Q: What does MACE-MPA-0 (machine-learned potential) give for KMo<sub>2</sub>S<sub>6</sub> [Fd-3m]?
A: The longitudinal speed of sound in a polycrystal is 3.885 km/s, the transverse speed of sound in a polycrystal is 2.159 km/s and the elastic Debye temperature is 243.8 K.

Task: estimate the GFN1-xTB (tight binding) result for wurtzite gallium nitride (-2% axial strain in the [0001] direction).
Answer: volume 12.8 Å³/atom
When unstrained GaN (P63mc) is measured, the volume is 11.52 Å³/atom (diffraction).

Q: What does revTPSS give for TaVRu<sub>2</sub> [P4/mmm] (-2.25% isotropic strain within the (001) plane)?
A: The calculated band gap is 0.00 eV.

Q: What does HSE06 give for Zn<sub>2</sub>SSe [P3m1] (+0.8% isotropic strain within the (0001) plane)?
A: The calculated smallest direct gap is 2.639 eV.

Q: What does PET-OMAD-S (machine-learned potential) give for K<sub>4</sub>PCl [R-3m]?
A: The shear modulus (Hill average) is 5.41 GPa, the Young's modulus (Hill average) is 13.71 GPa, the elastic constant C11 is 21.04 GPa, the elastic constant C12 is 7.80 GPa, the elastic constant C13 is 7.20 GPa and the elastic constant C33 is 9.56 GPa.

Q: What does CHGNet 0.3.0 (machine-learned potential) give for half-Heusler ZrCoBi (+1.5% isotropic strain within the (110) plane)?
A: The volume is 20.5 Å³/atom.

Task: estimate the HSE03 result for Na3FeO4 [Pmn21] (+1.6% biaxial strain in the (001) plane).
Answer: net moment 0.38 μB/atom

Q: What does GW (G0W0@PBE) give for In<sub>2</sub>Ga<sub>2</sub>SSe<sub>3</sub> [P3m1] (P = 1 GPa)?
A: The calculated smallest direct gap is 1.370 eV.

Q: What does rev-vdW-DF2 give for Ge<sub>8</sub>SSe<sub>3</sub>Te<sub>4</sub> [Pm] (+2.4% axial strain in the [010] direction)?
A: The longest distance from S to its first shell of neighbours is 2.586 Å and the mean transverse strain is -0.884 %.

Task: estimate the PBE result for Mn6FeNi7 [P4/mmm] (-3% biaxial strain in the (001) plane).
Answer: net moment 2.13 μB/atom

Task: estimate the PET-OMat-S (machine-learned potential) result for PdCuNiSn [Pmm2].
Answer: lowest optical phonon at the zone centre (negative if imaginary) 79.12 cm⁻¹

Task: estimate the GFN1-xTB (tight binding) result for boron nitride [Fmm2] (-3% [001] uniaxial strain, lateral dimensions fixed).
Answer: energy relative to the unstrained cell 22.93 meV/atom and uniaxial stress, positive in tension -27.05 GPa

Q: What does PBEsol give for ScBi<sub>2</sub>GaO<sub>6</sub> [R3] (remark: doubtful: it includes the strain energy of another functional's geometry)?
A: The energy of formation is -2.03 eV/atom.

Task: estimate the PBE result for InB3Sb4 [R3m].
Answer: density of states within about 0.2 eV of the Fermi level 0.316 states/eV per atom

Task: estimate the LAK result for SnSiO4 [Cc] (remark: doubtful: it includes the strain energy of another functional's geometry).
Answer: energy of formation -2.31 eV/atom

Task: estimate the GFN1-xTB (tight binding) result for Ge3Si [P63mc] (-1.6% biaxial strain in the (0001) plane).
Answer: energy relative to the unstrained cell 6.040 meV/atom and mean in-plane stress, positive in tension -2.613 GPa

Q: What does PBEsol give for tellurium [Pm-3m] ((110) plane strained biaxially by +1.5%, remaining dimensions unchanged)?
A: The mean distance to the nearest neighbour is 3.175 Å, the shortest distance from Te to its first shell of neighbours is 3.175 Å and the longest distance from Te to its first shell of neighbours is 3.199 Å.

Q: What does PET-OMat-S+D3(BJ) (machine-learned potential) give for boron phosphate [I-4] (P = 15 GPa)?
A: The volume is 8.8 Å³/atom.
As measured, BPO4 (P3121) at ambient pressure has a volume of 9.48 Å³/atom (diffraction).

Task: estimate the PBEsol result for RuCuAl<sub>2</sub> [Amm2] (-3% isotropic strain within the (001) plane).
Answer: volume 12.8 Å³/atom

Q: What does PBE give for FeMnPdNi [Pmmm]?
A: The net moment is 1.86 μB/atom.

Q: What does PBEsol give for YScB<sub>4</sub>N<sub>6</sub> [Cm]?
A: The energy of formation is -1.31 eV/atom.

Q: What does PBEsol give for ScAlN2 [P4/mmm]?
A: The shear modulus (Hill average) is 177.7 GPa, the Young's modulus (Hill average) is 422.7 GPa, the elastic constant C11 is 487.3 GPa, the elastic constant C12 is 65.07 GPa and the elastic constant C13 is 133.3 GPa.

Task: estimate the PBEsol result for MoRe<sub>2</sub>O<sub>9</sub> [P4/mmm].
Answer: density of states within about 0.4 eV of the Fermi level 0.168 states/eV per atom

Q: What does PBEsol give for Pb5Zr3Ti2O15 [Cm] (-1% uniaxial strain along [100])?
A: The energy relative to the unstrained cell is 0.935 meV/atom and the uniaxial stress, positive in tension is -1.570 GPa.

Q: What does GW (G0W0@PBE) give for rock-salt magnesium oxide?
A: The calculated smallest direct gap is 7.300 eV.
Measurements on MgO (Fm-3m) find a band gap of 7.8 eV (direct).

Task: estimate the vdW-DF-C09 result for B2 MgAg (+1.5% isotropic strain within the (111) plane).
Answer: lowest optical phonon at the zone centre (negative if imaginary) 197.1 cm⁻¹

Task: estimate the PBEsol result for WTi3Si4 [Pmm2] (-0.5% uniaxial strain along [001]).
Answer: energy relative to the unstrained cell 0.031 meV/atom and uniaxial stress, positive in tension -0.368 GPa

Q: What does LDA give for Pb<sub>2</sub>SiC [P-6m2]?
A: The density of states within about 0.2 eV of the Fermi level is 0.593 states/eV per atom and the mean Fermi velocity is 3.624 10⁵ m/s.

Q: What does PBEsol give for Ti3Nb3Al2C4 [P3m1] (+1% uniaxial strain along [11-20])?
A: The volume is 12.8 Å³/atom.

Task: estimate the SCAN result for Heusler LiAg2In [Fm-3m] (-1% uniaxial strain along [111]).
Answer: density of states within about 0.2 eV of the Fermi level 0.266 states/eV per atom and mean Fermi velocity 12.97 10⁵ m/s

Task: estimate the MACE-MPA-0 (machine-learned potential) result for ScAl<sub>2</sub>N<sub>3</sub> [P6<sub>3</sub>mc].
Answer: volume 11.9 Å³/atom

Q: What does PET-OMAD-S+D3(BJ) (machine-learned potential) give for zinc-blende gallium antimonide (-0.8% axial strain in the [001] direction) (remark: without LO-TO splitting)?
A: The top optical phonon is 226 cm-1.
Measurements on GaSb (F-43m) find a highest zone-centre phonon of 226 cm⁻¹ (by Raman scattering, on a bulk sample).